Task: estimate the DFT (PBEsol) result for Al2Ga2GeO8 (C2/m).
Answer: lattice constant a 11.93 Å, lattice constant b 2.955 Å, lattice constant c 9.296 Å, density 4.873 g/cm³, mean distance to the nearest neighbour 1.847 Å and β of the conventional cell 124.9 °

Task: estimate the DFT (r2SCAN) result for SnNa4O3 (Cc) (-1.6% (100) biaxial strain).
Answer: lattice constant a 5.821 Å, lattice constant b 16.33 Å, lattice constant c 5.755 Å, density 3.332 g/cm³, mean distance to the nearest neighbour 2.157 Å and shortest distance from Sn to its first shell of neighbours 2.025 Å

Task: estimate the DFT (PBE) result for SnHfSi2O8 (I-4m2).
Answer: lattice constant a 6.608 Å, lattice constant c 6.055 Å, density 6.046 g/cm³, mean distance to the nearest neighbour 1.724 Å, shortest distance from Sn to its first shell of neighbours 2.133 Å and longest distance from Sn to its first shell of neighbours 2.295 Å

Q: What does DFT (PBEsol) give for ordered Sn0.5Si0.5C4 (P1)?
A: The lattice constant a is 2.794 Å, the lattice constant b is 4.828 Å, the lattice constant c is 6.596 Å, the density is 4.954 g/cm³ and the mean distance to the nearest neighbour is 1.644 Å.

Task: estimate the DFT (PBE) result for FeMn2Tb (R-3m).
Answer: lattice constant a 5.047 Å and lattice constant c 24.57 Å

Q: What does DFT (PBE) give for K2PtC2 (P-3m1)?
A: The lattice constant a is 5.214 Å, the lattice constant c is 5.221 Å, the density is 4.016 g/cm³ and the mean distance to the nearest neighbour is 2.128 Å.
Measurements on K2PtC2 (P-3m1) find a = 5.123 Å (298 K, neutron powder diffraction).

Q: What does DFT (PBE) give for Al4Pd3Ag3La2 (Amm2) (-1.6% (100) biaxial strain)?
A: The lattice constant a is 9.039 Å, the lattice constant b is 5.338 Å, the lattice constant c is 9.570 Å, the density is 7.398 g/cm³, the mean distance to the nearest neighbour is 2.736 Å and the shortest distance from La to its first shell of neighbours is 3.011 Å.

Q: What does PBE+D3(BJ) give for beta-indium monoselenide (P6_3/mmc) (-1.5% (0001) biaxial strain)?
A: The lattice constant a is 3.973 Å, the lattice constant c is 16.93 Å, the density is 5.563 g/cm³, the mean distance to the nearest neighbour is 2.648 Å, the shortest distance from In to its first shell of neighbours is 2.648 Å and the longest distance from In to its first shell of neighbours is 2.790 Å.
As measured, unstrained InSe (P63/mmc) has a = 4, c = 16.62 Å (powder, X-ray diffraction). As measured, unstrained InSe (hexagonal, P63/mmc) has a density of 5.55 g/cm³.

Task: estimate the PBE+U result for FeMn3F8 (P-4).
Answer: lattice constant a 5.267 Å and lattice constant c 5.249 Å

Q: What does DFT (PBE) give for Zn2CdMgS4 (P3m1)?
A: The lattice constant a is 3.972 Å, the lattice constant c is 13.06 Å, the density is 3.682 g/cm³, the mean distance to the nearest neighbour is 2.397 Å, the shortest distance from Zn to its first shell of neighbours is 2.347 Å and the longest distance from Zn to its first shell of neighbours is 2.408 Å.

Task: estimate the DFT (PBEsol) result for InY2N3 (P-3m1) (P = 15 GPa).
Answer: lattice constant a 3.338 Å, lattice constant c 7.899 Å, density 7.292 g/cm³, mean distance to the nearest neighbour 2.325 Å, shortest distance from In to its first shell of neighbours 2.312 Å and longest distance from In to its first shell of neighbours 2.312 Å

Q: What does DFT (PBEsol) give for Na3Cl2Br (I4/mmm) (+2% (110) biaxial strain)?
A: The lattice constant a is 4.068 Å, the lattice constant c is 17.44 Å, the density is 2.530 g/cm³, the mean distance to the nearest neighbour is 2.817 Å, the shortest distance from Br to its first shell of neighbours is 2.836 Å and the longest distance from Br to its first shell of neighbours is 2.986 Å.